Simulation summary

| Crystal | Symmetry | Method | E<sub>form</sub> [eV/atom] | expt. |
|---|---|---|---|---|
| AlTi<sub>4</sub>N<sub>2</sub> | Cmcm | r2SCAN | -1.29 | - |
| germanium ditelluride | P-3m1 | rev-vdW-DF2 | 0.01 | - |
| orthorhombic distrontium silicide | - | r2SCAN+rVV10 | -0.48 | formation enthalpy = -119.1 kJ/mol (powder, 298 K, Knudsen effusion mass spectrometry and weight loss) |
| Cu2HgSnTe2Se2 | C2 | r2SCAN+rVV10 | -0.23 | - |
| CoTaSi | Pnma | r2SCAN | -0.68 | - |
| ReO3-type calcium zirconium hexafluoride | - | r2SCAN | -4.13 | - |
| VCsN<sub>2</sub> | Fd-3m | r2SCAN | -0.96 | - |
| Sr2NdRuO6 | Pc | r2SCAN | -2.62 | - |